First-principles data

LaScInN3 in P2/m was studied in DFT-PBEsol, where its CBM effective mass equals 0.49 m0.

Mg2SnHg3Se3Te3 in Cm was studied in HISS, where its volume equals 31.6 Å³ per atom.

Within DFT-PBEsol, Pb2ZnSe2Te in P-3m1 is found to have a formation energy from the elements of -0.37 eV per atom.

Within DFT-r2SCAN, Pb3GeSSe3 in Cm (remark: without LO-TO splitting) is found to have a highest-frequency Γ mode without LO–TO splitting of 200 cm-1.

Within DFT-PBEsol, ZrTaFe2 in P4/mmm is found to have a computed E_g of 0.00 eV.

Within PBEsol+D3(BJ)-ATM, AuAgCl6 in R-3 (-1.5% biaxial strain in the (0001) plane) is found to have a strain energy per atom of 0.991 meV/atom and a mean in-plane stress σ_∥ (positive = tensile) of -0.510 GPa.

Within TASK, NaCl-type ThN is found to have a mean density of states in a window of roughly ±0.2 eV centred on E_F of 0.457 states/eV per atom and a Fermi velocity averaged over the Fermi surface of 7.570 10⁵ m/s.

Within DFT-r2SCAN, HgZn7S4Se4 in P3m1 is found to have a volume of 21.9 Å³ per atom.

Within MACE-MPA-0+D3(BJ) (machine-learned potential), Na3Li5S4 in Pm is found to have a volume of 16.9 Å³ per atom.

Zr2TiTe6 in C2/m was studied in DFT-HSE06 (remark: doubtful: it includes the strain energy of another functional's geometry), where its formation energy from the elements equals -0.98 eV per atom.

Within rev-vdW-DF2, ordered Ge0.5Si0.5C in P-6m2 (4.5 GPa) is found to have a volume of 13.4 Å³ per atom.

Within DFT-HSE06, B7As2Sb5 in R3m is found to have a CBM effective mass of 0.29 m0.

CsRb3K2As2 in P3m1 (under uniaxial strain of +1% in the [0001] direction) was studied in DFT-PBEsol (remark: without LO-TO splitting), where its highest-frequency Γ mode without LO–TO splitting equals 127 cm-1.

Rb3NaLiI5 in Imm2 was studied in DFT (LDA), where its volume equals 36.3 Å³ per atom.

Within DFT-PBEsol, Cs3NaMoWO8 in P3m1 ((0001) plane strained biaxially by -0.5%) is found to have a static k value of 9.4.

Within DFT-r2SCAN, IrPt2Fe in Pmmm (remark: not the ground state; doubtful) is found to have a modulus of rigidity (Hill average) of 91.48 GPa, a Young's modulus (Voigt–Reuss–Hill average) of 245.4 GPa, a Poisson's ratio (Hill) of 0.341, a longitudinal wave velocity of the polycrystalline aggregate of 4.550 km/s, a transverse acoustic velocity v_T in polycrystalline form of 2.234 km/s and an elastic-constant Debye temperature T_D of 306.6 K.

Within DFT-r2SCAN, HfTi2SiC4 in P3m1 ((0001) plane strained biaxially by +0.8%) is found to have a computed minimum vertical band gap of 1.175 eV.

Ag2HgSiSe4 in Pmn21 was studied in r²SCAN+D3(BJ) (remark: doubtful: it includes the strain energy of another functional's geometry), where its formation energy from the elements equals -0.30 eV per atom.

Se4O9 in R-3 (-3% biaxial strain in the (0001) plane, other dimensions held) was studied in DFT (LDA), where its strain energy per atom equals 16.09 meV/atom and its mean in-plane stress σ_∥ (positive = tensile) equals -7.859 GPa.

Within mBEEF, α-GeTe in R3m is found to have a volume of 26.8 Å³ per atom. In experiments on GeTe (Fm-3m), the volume is 27.27 Å³/atom (diffraction).

Ba2MgInAl6 in C222 was studied in BEEF-vdW, where its mean density of states in a window of roughly ±0.4 eV centred on E_F equals 0.292 states/eV per atom and its formation energy referenced to the I-4m2 phases of BaMgAl3 and BaInAl3 equals -8.278 meV/atom.

GaAl3N3P in Cm was studied in DFT (LDA), where its volume equals 12.5 Å³ per atom.

Ga2PSb in R3m was studied in DFT-PBEsol, where its lowest optical-branch frequency at the BZ center (negative for an imaginary mode) equals 37.77 cm-1.

Ca2OTe in I-42d was studied in r²SCAN+D3(BJ) (remark: doubtful), where its CBM effective mass equals 0.29 m0.

Within DFT-PBEsol, B2AsSb in R3m (under uniaxial strain of +1.5% in the [1-100] direction) is found to have a lowest optical-branch frequency at the BZ center (negative for an imaginary mode) of 109.1 cm-1, a lattice thermal conductivity (κ_xx + κ_yy + κ_zz)/3 at 300 K of 265.1 W m⁻¹ K⁻¹, a 300 K lattice thermal conductivity (LTC) transverse to the c axis of 306.4 W m⁻¹ K⁻¹, a c-axis lattice thermal conductivity at 300 K of 182.6 W m⁻¹ K⁻¹ and a mean κ_lat of the monoisotopic crystal at T = 300 K of 332.1 W m⁻¹ K⁻¹.

MgMnPt2 in Pmmm (at 4.5 GPa) was studied in DFT-r2SCAN, where its net magnetization equals 0.00 μB/atom.

Within DFT-PBEsol, YTaO4 in I41/amd is found to have a bulk modulus B_0 of 137 GPa.

Na2HgSnSe4 in I-4 was studied in N12, where its CBM effective mass equals 0.21 m0.

Within DFT (LDA), Cd5SSe2Te2 in R3m is found to have a formation energy from the elements of -0.38 eV per atom.

CaLaLiS3 in C2/m was studied in DD-r²SCANH+SOC, where its computed minimum vertical band gap equals 3.391 eV.

Within DFT-r2SCAN, ordered Sn0.25Ge0.125Si0.625 in P-42m (under uniaxial strain of +4.5% in the [110] direction) is found to have a unit-cell edge length a of 5.861 angstrom, a lattice constant c of 5.680 angstrom, a crystallographic density D_x of 3.838 g/cm³, an average nearest-neighbour interatomic distance of 2.459 angstrom, a shortest Sn–neighbor distance in the first coordination shell of 2.568 angstrom and a distance from tin to the furthest atom in its first coordination sphere of 2.598 angstrom.

Within r²SCAN-L, YZn3Ga4 in P4/mmm is found to have a formation energy from the elements of -0.24 eV per atom.